| Compound | Space group | System | Functional | Remark | Result | observed |
|---|---|---|---|---|---|---|
| Ba2La2ZnW2O12 | R-3 | neutral W interstitial, 38-atom cell | HSEsol | - | calculated largest spacing between adjacent energy levels near the Fermi level 1.601 eV; calculated HOMO-LUMO energy gap ΔEHL 0.512 eV; M_tot per cell 2 Bohr magnetons; largest local magnetic moment (spin contribution) 1.147 Bohr magnetons | undoped Ba2La2ZnW2O12 (R-3): band gap = 3.75 eV (powder, diffuse reflectance) |
| Sr3InCrO6 | R-3c | Tl substituting for In, 1 in 4 | TM | not the ground state | calculated largest spacing between adjacent energy levels near the Fermi level 0.847 eV; calculated HOMO-LUMO energy gap ΔEHL 0.847 eV | - |